Calculated properties

## HfZrS3Se in P3m1, -1% uniaxial strain along [0001]
HSE06@PBE results
calculated smallest direct gap: 2.295 eV

## ilmenite-type MgSnO3 in R-3
PET-OMat-S (machine-learned potential) results
shear modulus (Hill average): 73.09 GPa
Young's modulus (Hill average): 186.6 GPa
elastic constant C11: 270.1 GPa
elastic constant C12: 112.6 GPa
elastic constant C13: 73.72 GPa
elastic constant C33: 210.2 GPa

## δ-TiH2 in Fm-3m, no. 225, +2.4% axial strain in the [111] direction
WC results
density of states within about 0.2 eV of the Fermi level: 0.508 states/eV per atom
mean Fermi velocity: 1.923 10⁵ m/s

## In2LaN3 in P-3m1, no. 164, P3m1-ordered, unlike-pair fraction 17%
LDA results
remark: doubtful: the gap is so narrow that the bands may be crossed or inverted
calculated band gap: 0.12 eV

## NbRb3O8 in I-42m, no. 121, (100) biaxial strain, ε_∥ = -1.5%, ε_⊥ = 0
r2SCAN results
calculated smallest direct gap: 3.542 eV

## CrPdO2 in C2/m, no. 12, (010) biaxial strain, ε_∥ = -2.25%, ε_⊥ = 0
PBE results
net moment: 0.00 μB/atom

## SnHfS2Se2 in P3m1, no. 156, (0001) biaxial strain, ε_∥ = +2%, ε_⊥ = 0
rev-vdW-DF2 results
mean distance to the nearest neighbour: 2.655 Å
shortest distance from Se to its first shell of neighbours: 2.684 Å
longest distance from Se to its first shell of neighbours: 2.687 Å

## K3Sb in P6_3/mmc, no. 194
CHGNet 0.3.0+D3(BJ) (machine-learned potential) results
remark: without LO-TO splitting
top optical phonon: 124 cm-1

## wurtzite ZnTe
PBE results
volume: 29.5 Å³/atom
lab value: volume = 27.59 Å³/atom (diffraction)

## NiMnP2S6, 2D form, uniaxial ε = -1% along the shortest lattice translation
PBE results
mean distance to the nearest neighbour: 2.141 Å
height between the outermost atoms: 3.183 Å
shortest distance from Mn to its first shell of neighbours: 2.580 Å
longest distance from Mn to its first shell of neighbours: 2.595 Å
transverse strain in the plane: 0.292 %

## zinc-blende GaAs in F-43m, -2% biaxial strain in the (001) plane
LDA results
remark: without LO-TO splitting
top optical phonon: 281 cm-1
lab value: unstrained GaAs (F-43m): highest zone-centre phonon = 269.1 cm⁻¹ (polycrystal, 295 K, micro-Raman)

## ordered ZnSe0.8Te0.2 in Imm2, no. 44
PBEsol results
mean electron mass: 0.09 m_e

## ordered Hf0.25Zr0.75O2 in Pmm2, no. 25
GLLB-SC results
remark: doubtful
hole mass (harmonic mean over directions): 1.447 m_e

## Ge2Ga2Se5 in P-3m1
LDA results
lowest optical phonon at the zone centre (negative if imaginary): -56.86 cm⁻¹

## W2S3Se in P-6m2, P-6m2 order with 20% unlike pairs
PBE+D3(BJ) results
volume: 18.0 Å³/atom

## CuC2N2Se2, 2D form, at the lattice parameters of CuC2N2S2
AM05 results
density of states within about 0.2 eV of the Fermi level: 0.584 states/eV per atom

## MgB2I8 in P-3m1, no. 164
HSE06@PBE results
calculated smallest direct gap: 1.750 eV

## RbCsGeF6 in P3m1
SevenNet-l3i5 (machine-learned potential) results
volume: 18.9 Å³/atom

## CuScHfTiO6 in R3
PBE results
remark: doubtful
hole mass (harmonic mean over directions): 3.545 m_e

## Nb2BiK3O9 in P4mm, no. 99, (001) biaxial strain, ε_∥ = +3.6%, ε_⊥ = 0
PET-OMAD-S (machine-learned potential) results
energy relative to the unstrained cell: 36.52 meV/atom
mean in-plane stress, positive in tension: 11.10 GPa

## ordered GaAs0.5Sb0.5 in P3m1, no. 156
PBEsol results
remark: without LO-TO splitting
top optical phonon: 250 cm-1

## antiperovskite Cr3GaN in Pm-3m, +3% uniaxial strain along [111], other dimensions held
PBE results
mean distance to the nearest neighbour: 2.085 Å
shortest distance from Cr to its first shell of neighbours: 1.930 Å
longest distance from Cr to its first shell of neighbours: 1.930 Å

## WSeTe, 2D form, isotropic in-plane strain of -1%
PBE0@PBE results
remark: doubtful
ionization energy: 5.85 eV

## Mo4S3Se4Te in Cm, no. 8, +1.6% axial strain in the [010] direction
r2SCAN+D3(BJ) results
volume: 20.3 Å³/atom

## Ta2GeTe in Imm2, no. 44, (010)-plane biaxial strain: -3%
CHGNet 0.3.0 (machine-learned potential) results
remark: doubtful: it relaxed to a cell whose proportions differ from the given one's by over 8%
volume: 20.5 Å³/atom

## β1-Ni3Si, (001)-plane biaxial strain: +2%
PBEsol results
mean Fermi velocity: 1.733 10⁵ m/s
energy relative to the unstrained cell: 7.932 meV/atom
mean in-plane stress, positive in tension: 6.093 GPa

## Ga3InCd2O8 in R-3m, no. 166, (0001)-plane biaxial strain: +2.4%
PBEsol results
volume: 12.4 Å³/atom

## HgCd2Mg2Se5 in R3m, no. 160
PET-MAD-S 1.6 (machine-learned potential) results
elastic constant C44: 13.97 GPa

## cubic antiperovskite Ba3NAs, +1% axial strain in the [111] direction
r2SCAN results
lattice constant a: 5.422 Å
density: 5.220 g/cm³
mean distance to the nearest neighbour: 2.932 Å
shortest distance from As to its first shell of neighbours: 3.818 Å
longest distance from As to its first shell of neighbours: 3.850 Å
mean transverse strain: -0.256 %

## Zn2MgO3 in Cmc2_1, no. 36, ε = +1.6% along [010], all other strain components zero
PBE results
mean distance to the nearest neighbour: 2.005 Å
shortest distance from Mg to its first shell of neighbours: 1.997 Å
longest distance from Mg to its first shell of neighbours: 2.005 Å

## Ti3NbO8 in C222, no. 21
r2SCAN results
largest spin moment on one atom: 0.243 μB

## Mn2ZnSe4 in Fd-3m, no. 227, (001)-plane biaxial strain: -0.5%
PBEsol results
net moment: 1.05 μB/atom